CuPt (001) (space group #141), 9.5 Å thin film by r2SCAN+SOC => E_vac − EF 5.34 eV
SSb3ScSe4Te (space group #6) by rev-vdW-DF2 => formation energy per atom -0.61 eV per atom
Ge2O6Zr, (10-11) surface slab, film thickness ~12 Å, plane indexed on the ordered lattice, Se replacing the outermost O atoms by LDA => E_vac − E_CBM 4.03 eV
CsLaTe2 (space group R-3m), (11-20) surface, 4.7 Å film by HSE06 => computed lowest direct bandgap 3.057 eV
SrGe2I6, neutral I vacancy (next to 3 Ge) in a sheet, 27-atom cell by HSE06 => computed maximum gap around the Fermi energy 1.493 eV, computed gap between the highest occupied and lowest unoccupied levels 0.633 eV, net spin magnetic moment per cell 1 μB, maximum local spin moment 0.131 μB
perovskite GaO3Y, carbon substitutional on oxygen (4-fold site), substituted fraction x = 1/24 by HSE06 => lattice parameter a 5.550 Å, b-axis length 7.586 Å, c-axis length 5.269 Å, average bond length at the dopant site (4 nearest neighbors) 2.229 Å, ΔV/V (per-atom volumes) 1.378 %
NbPtSi2 (space group #129) by r²SCAN => DOS within ~0.4 eV of EF 0.437 states/eV per atom
AlAs2Ga4N3 (space group #1) by HSE06 => computed band gap Eg 1.78 eV
HfPb2Pt5 (space group #139) by HSE06 => computed band gap Eg 0.00 eV
Ag2SnSbTe4 (space group P2/m), neutral Sn vacancy, 32-atom cell by HSE06 => DOS within ~0.4 eV of EF 0.326 states/eV per atom
Br3Y, neutral missing bromine atom in a sheet, 32-site supercell, μ_Br at the Br-rich limit by LDA (remark: doubtful: it includes the strain energy of another functional's geometry) => E_f 4.53 eV
Rh2ScZr (space group #123), tungsten substitutional on scandium, substituted fraction x = 1/8 by r2SCAN+SOC => substitution energy E_sub 2.88 eV
AlInTe4Zn (space group #82), lead substitutional on indium, substituted fraction x = 1/8 by LDA (remark: doubtful: the moment doesn't fit the electron count, so bands are partly filled on this k-mesh) => net spin magnetic moment per cell 0.739 μB, maximum local spin moment 0.148 μB
NNbO3Zr (100) (space group #4), 10.0 Å thin film by r²SCAN => valence band maximum below the vacuum level 7.21 eV
N2SiTi3 (space group #194), germanium substitutional on silicon, substituted fraction x = 1/8 by r²SCAN => DOS within ~0.4 eV of EF 0.383 states/eV per atom
HfNi4P2 (001) (space group #136), 5.3 Å thin film by HSE06 (remark: doubtful: it includes the strain energy of another functional's geometry) => surface energy γ 2.12 J/m2
Lu2S2Te (010) (space group #71), 13.1 Å thin film by HISS (remark: doubtful: it includes the strain energy of another functional's geometry) => surface energy γ 0.45 J/m2
Al4CuIr5 (space group #123) by HISS => computed band gap Eg 0.00 eV
AlMg2O6Sb (space group #146) by SevenNet-l3i5+D3(BJ) (machine-learned potential) => compression modulus 182 GPa
BaSiSr (space group #62) by HISS+SOC => computed lowest direct bandgap 0.498 eV, hole conductivity effective mass (directional harmonic mean) 0.245 m0
Ag8Al3 (space group C2/m) by MACE-MPA-0 (machine-learned potential) => G_Hill 20.24 GPa, Young's modulus (Voigt–Reuss–Hill average) 56.27 GPa, Poisson's ratio (Voigt–Reuss–Hill average) 0.390, speed of sound (longitudinal, polycrystalline) 3.669 km s⁻¹, S-wave velocity of the polycrystalline material 1.558 km s⁻¹, Debye temperature from elastic wave velocities 203.6 K
Al8As5PSb2 (space group #6), neutral phosphorus on the antimony site (site 1 of 2), 48-site supercell by r2SCAN0 => computed maximum gap around the Fermi energy 2.552 eV, computed gap between the highest occupied and lowest unoccupied levels 2.552 eV
tetradymite (Bi2Te2S) (space group R-3m) by r2SCAN+D3(BJ) => computed maximum gap around the Fermi energy 0.605 eV, computed gap between the highest occupied and lowest unoccupied levels 0.605 eV; vs experimental value: band gap = 0.22 eV (polycrystal, from the Seebeck coefficient against temperature)
AgSn2Bi (space group Cmcm), (001) surface, 8.5 Å film by GAM => DOS within ~0.2 eV of EF 0.553 states/eV per atom